## GaAl (C2/m), neutral vacant gallium site (VGa), 36-atom cell
r²SCAN results
near-Fermi-level density of states (DOS, window half-width ≈ 0.4 eV): 0.374 states/eV per atom

## beta-Si3N4
GGA-PBEsol results
lattice parameter a: 7.625 angstrom
unit-cell edge length c: 2.910 angstrom
density ρ: 3.179 g/cm³
average nearest-neighbor distance: 1.736 angstrom
minimum distance between any two atoms: 1.733 angstrom
lab value: a = 7.608, c = 2.911 Å (β), density = 3.2 g/cm³ (β, whisker)

## KNaH2(110) slab (P4/mmm), 15.4 Å film
GGA-PBEsol results
remark: doubtful: it includes the strain energy of another functional's geometry
surface formation energy: 0.10 J/m2

## Sn2S3Se (Ima2), Te substituting for Se, 1 in 4
GGA-PBE results
lattice parameter a: 7.683 angstrom
lattice constant b: 10.67 angstrom
unit-cell edge length c: 7.507 angstrom
average distance from the dopant site to its 3 nearest neighbors: 2.898 angstrom
volume change per atom: 1.622 %

## InGa5Se4S2 (Cm), isolated sheet, 2 layers
HSE06@PBE results
theoretical lowest direct band-gap energy E_dir: 2.308 eV

## K2NiF4-type Rb2CdCl4(100) slab, 13.0 Å film
GGA-PBE results
remark: doubtful: it includes the strain energy of another functional's geometry
surface formation energy: 0.14 J/m2

## WPI (P63mc), sheet, 1 layer
PBE+D3(BJ) results
energy of cleavage: 1.29 J/m2

## Be2Zn6S6TeSe (Pm)
GGA-PBE results
hole effective mass (harmonic mean over directions): 0.351 m0

## Ag3Cd3Sn2 (Pmm2), gallium-for-tin substitution (GaSn) (12-fold site), 12.5% Ga
GGA-PBEsol results
near-Fermi-level density of states (DOS, window half-width ≈ 0.4 eV): 0.318 states/eV per atom

## PdAs2(001) slab (C2/c), 10.6 Å film
GGA-PBE results
remark: doubtful: it includes the strain energy of another functional's geometry
surface formation energy: 1.13 J/m2

## Ga4AlP5 (R3m)
GGA-PBEsol results
elastic modulus C13: 41.52 GPa
elastic modulus C33: 173.3 GPa
elastic modulus C44: 45.77 GPa
Hill-averaged Poisson ratio: 0.249
Vickers hardness predicted by an empirical model: 7.805 GPa
aggregate compressional wave velocity VP: 6.380 km s⁻¹

## beta-Lu2Si2O7(110) slab, 15.8 Å film
GGA-PBEsol results
electron affinity: 2.52 eV

## SnGeN2(010) slab (Ima2), 11.7 Å film
SCAN results
valence band maximum below the vacuum level: 4.63 eV

## Lu2TaNbO8 (P2)
GGA-PBEsol results
atomic volume: 11.7 Å^3/atom

## Sb2STe2(010) slab (C2/m), 4.1 Å film
revPBE+D3(BJ) results
electron affinity: 3.64 eV

## MnZn(110) slab (Pm-3m), 8.5 Å film
PET-OMat-S (machine-learned potential) results
remark: not the ground state
surface formation energy: 1.39 J/m2

## beta′-TiNi2Al(110) slab, 4.2 Å film
GGA-PBEsol results
remark: doubtful: it includes the strain energy of another functional's geometry
surface formation energy: 2.06 J/m2

## Al2Ga4Se5S, isolated sheet
SCAN results
remark: doubtful
valence band maximum below the vacuum level: 6.24 eV

## KLaFeTaO6 (P4mm)
GGA-PBEsol results
remark: not the ground state
near-Fermi-level density of states (DOS, window half-width ≈ 0.4 eV): 0.303 states/eV per atom
spin polarization near the Fermi level: -46.42 %
largest atomic spin magnetic moment: 2.651 μB

## Ti2SiGe (Pmmm), neutral vacant silicon site (VSi), 32-atom cell
GGA-PBEsol results
near-Fermi-level density of states (DOS, window half-width ≈ 0.4 eV): 0.710 states/eV per atom

## Ga2Te5 (I4/m), tin-for-gallium substitution (SnGa), 1 in 8
r²SCAN results
lattice parameter a: 8.146 angstrom
unit-cell edge length c: 7.019 angstrom
average distance from the dopant site to its 4 nearest neighbors: 2.907 angstrom
volume change per atom: 1.349 %

## TiZrS4 (P-3m1), phosphorus-for-sulfur substitution (PS) (site 1 of 4), 12.5% P
r²SCAN+D3(BJ) results
lattice parameter a: 3.557 angstrom
unit-cell edge length c: 22.67 angstrom
average distance from the dopant site to its 3 nearest neighbors: 2.479 angstrom
volume change per atom: -0.873 %

## TiMoN2 (P-3m1), (10-10) surface, 4.9 Å film
GGA-PBEsol results
electron work function: 4.41 eV

## marcasite FeTe2
GGA-PBE results
atomic volume: 21.2 Å^3/atom
lab value: volume = 21.44 Å³/atom (diffraction)

## FeRu(001) slab (Fd-3m), 5.5 Å film
PET-OMat-S (machine-learned potential) results
remark: not the ground state
surface formation energy: 2.56 J/m2

## Si2C(001) slab (Fd-3m), 6.1 Å film
PET-OMAD-S (machine-learned potential) results
surface formation energy: 0.88 J/m2

## AlGaN2 (P-4m2), neutral vacant gallium site (VGa), 32-atom cell
r²SCAN results
remark: doubtful: the cell, or its vacuum, may be too small for this result
theoretical widest band gap in the vicinity of the Fermi level: 1.449 eV
theoretical E_gap (HOMO-LUMO): 0.569 eV

## L12 CuPt3 (Pm-3m), neutral vacant copper site (VCu), 32-atom cell, Pt-rich
SevenNet-0 (machine-learned potential) results
defect formation enthalpy ΔHf: 0.92 eV

## HfTiZr2O8 (C222), antimony-for-zirconium substitution (SbZr), 1 in 6
DFT-LDA results
remark: doubtful: it includes the strain energy of another functional's geometry
substitutional energy: 7.27 eV

## LiCaN (Pnma)
r²SCAN results
atomic volume: 14.2 Å^3/atom

## Ba2LaSbO6(010) slab (C2/m), 6.1 Å film
rev-vdW-DF2 results
valence band maximum below the vacuum level: 4.73 eV

## CaCdBr4 (C2/m), sheet, 2 layers
DFT-LDA results
theoretical lowest direct band-gap energy E_dir: 3.049 eV